First-principles data

crystal & symmetry & case & measured & theory & remark & result \\
\hline
YCrPt$_{6}$ & P4/mmm, #123 & neutral vacancy on the Pt sublattice (V$_\text{Pt}$) (next to 4 Cr and 8 Pt), 32-atom supercell & - & hybrid DFT (HSE06) & doubtful: the cells may be in different spin or electronic states, so their differences needn't come from the stated change & density of states within about 0.4 eV of the Fermi energy 0.557 states/eV per atom; near-E$_{F}$ spin polarization 14.47 %; net spin magnetic moment per cell 12.18 Bohr magnetons \\
Pd$_{5}$HgSe & P4/mmm, #123 & - & - & PBEsol+DMFT & - & maximum long-time d-shell magnetic moment in the paramagnetic phase 0.023 Bohr magnetons; maximum instantaneous local moment of a d shell 0.680 Bohr magnetons; quasiparticle mass renormalization 1.055 \\
ZnIn$_{6}$GeN$_{8}$ & Pm, #6 & Cd on the In site (Cd$_\text{In}$) (site 6 of 6), sublattice concentration 1/12 & - & DFT (PBEsol) & - & calculated energy gap between occupied and unoccupied states 0.000 eV \\
Li$_{2}$O (lithium oxide) & Pnma, #62 & (001) surface plane, t$_{film}$ = 14.6 Å & - & rigid-ion Morse (force field) & - & surface energy γ 0.84 J/m^2 \\
Ca$_{5}$Au$_{2}$Sn & Fmmm, #69 & neutral Sn-on-Ca antisite defect (Sn$_\text{Ca}$) (site 1 of 3), 32 atoms per supercell, pure elements as reference & - & TM & doubtful: it includes the strain energy of another functional's geometry & formation enthalpy -0.20 eV \\
CsPdBr$_{3}$ & C2/c, #15 & - & - & PET-OMAD-S (machine-learned potential) & - & lowest zone-centre optic mode frequency (negative when imaginary) 28.08 cm^-1 \\
Ta$_{5}$Nb & R$\bar{3}$m, #166 & - & - & HISS & - & compression modulus 211 GPa \\
PbGeI4 & C2/m & sheet, 3 layers & - & DFT-LDA & doubtful & harmonic mean of the directional hole effective masses 1.194 m_e \\
BaTiO3 & C2221 & Sr substituting for Ba (site 1 of 2), 1 in 6 & - & MACE-MPA-0 (machine-learned potential) & - & ΔE$_{sub}$ 0.01 eV \\
Ti$_{3}$InN$_{2}$ & P6$_{3}$/mmc, #194 & neutral vacancy on the Ti sublattice (V$_\text{Ti}$) (3-fold site), 48 atoms per supercell, pure elements as reference & - & r2SCAN+SOC & doubtful: it includes the strain energy of another functional's geometry & formation enthalpy 2.48 eV \\
Bi$_{6}$O$_{3}$GeS$_{5}$ & Cmme, #67 & middle dopant pair & - & r2SCAN+rVV10 & doubtful & net spin magnetic moment per cell 2 Bohr magnetons; largest local magnetic moment (spin contribution) 0.351 Bohr magnetons \\
Mn$_{3}$Pt & Pm$\bar{3}$m, #221 & - & - & mBEEF & - & net spin moment 2.14 Bohr magnetons per atom \\
Mg3Y3PdGa2 & P31m & neutral Ga-on-Mg antisite, 27-atom cell & - & DFT (r2SCAN) & - & density of states within about 0.4 eV of the Fermi energy 0.575 states/eV per atom \\
Mg3Si2 & P4/mbm & As substituting for Si, 1 in 16 & - & AM05 & doubtful: it includes the strain energy of another functional's geometry & ΔE$_{sub}$ -0.52 eV \\
HfPtSi & Pnma & Ag substituting for Hf, 1 in 8 & - & hybrid DFT (HSE06) & - & ΔE$_{sub}$ 3.43 eV \\
BaAl$_{4}$ & I4/mmm, #139 & In on the Al site (In$_\text{Al}$) (5-fold site), -1.5% biaxial strain in the (001) plane, 1/20 doping & - & DFT (PBEsol) & - & density of states within about 0.4 eV of the Fermi energy 0.313 states/eV per atom \\
Y3HfNi8 & R3m & neutral Y vacancy (next to 12 Ni and 4 Y), 36-atom cell & - & r2SCAN+rVV10 & - & density of states within about 0.4 eV of the Fermi energy 0.742 states/eV per atom \\
Hf$_{5}$SnSb$_{2}$ & C2/c, #15 & Al on the Sn site (Al$_\text{Sn}$), sublattice concentration 1/4 & - & DFT (r2SCAN) & - & ΔE$_{sub}$ -0.76 eV \\
InSnBi & F$\bar{4}$3m, #216 & - & - & SG4 & - & density of states within about 0.4 eV of the Fermi energy 0.413 states/eV per atom \\
Sn3Si5C3Ge5 & Pm & - & - & r2SCAN+SOC & - & density of states within about 0.4 eV of the Fermi energy 0.073 states/eV per atom \\
V4Cr5 & I4/mmm & - & - & PET-OMat-S (machine-learned potential) & - & modulus of rigidity (Hill average) 58.10 GPa; E$_{Hill}$ 159.4 GPa; c$_{11}$ 352.4 GPa; c$_{12}$ 136.7 GPa; c$_{13}$ 131.2 GPa; c$_{33}$ 367.1 GPa \\
LaPdMnGe2 & I-4m2 & - & - & hybrid DFT (HSE06) & - & density of states within about 0.2 eV of the Fermi energy 0.239 states/eV per atom; near-E$_{F}$ spin polarization 20.57 %; largest local magnetic moment (spin contribution) 4.139 Bohr magnetons \\
FeSi-type PdAl & - & Sn on the Al site (Sn$_\text{Al}$), sublattice concentration 1/16 & - & vdW-DF-cx & - & density of states within about 0.4 eV of the Fermi energy 0.229 states/eV per atom \\
Rh$_{2}$Ir$_{5}$Pt & C222, #21 & - & - & MACE-MPA-0 (machine-learned potential) & - & formation enthalpy 0.00 eV per atom \\
Mg2Zn3Al2 & C2/m & (110) surface, 11.1 Å film & - & HSE12 & - & electron work function 3.62 eV \\
vacancy-ordered double perovskite cesium tellurium chloride & - & (111) surface plane, t$_{film}$ = 12.0 Å & bulk Cs2TeCl6 (Fm-3m): optical gap = 2.51 eV (powder, optical absorption edge) & DFT (PBEsol) & - & calculated electronic band gap 2.65 eV \\
HfMo$_{2}$N$_{3}$ & P6$_{3}$22, #182 & (10$\bar{1}$0) surface plane, t$_{film}$ = 4.3 Å & - & HISS & - & density of states within about 0.2 eV of the Fermi energy 0.361 states/eV per atom \\
Si2Te2I & P-1 & sheet, 1 layer & - & SCAN & - & E$_{vac}$ − E$_{VBM}$ 5.11 eV \\
Sc$_{15}$Mo$_{3}$N$_{16}$F$_{2}$ & P1, #1 & dopants far apart & - & DFT-LDA & doubtful: it includes the strain energy of another functional's geometry & defect pairing energy (negative when pairing is favourable) 0.106 eV \\
Zr2NiCu & P21/m & (001) surface, 5.9 Å film & - & r2SCAN+rVV10+SOC & doubtful: it includes the strain energy of another functional's geometry & surface energy γ 2.35 J/m^2 \\
TiSi2C3 & Cm & Bi substituting for Si (site 1 of 4), 1 in 16 & - & LMBJ & - & net spin magnetic moment per cell 1 Bohr magnetons; largest local magnetic moment (spin contribution) 0.146 Bohr magnetons \\
Sr$_{3}$HfNb$_{2}$O$_{9}$ & P4/mmm, #123 & neutral vacancy on the Sr sublattice (V$_\text{Sr}$) (site 2 of 2), 30 atoms per supercell, pure elements as reference & - & r2SCAN+SOC & doubtful: it includes the strain energy of another functional's geometry & formation enthalpy 2.65 eV \\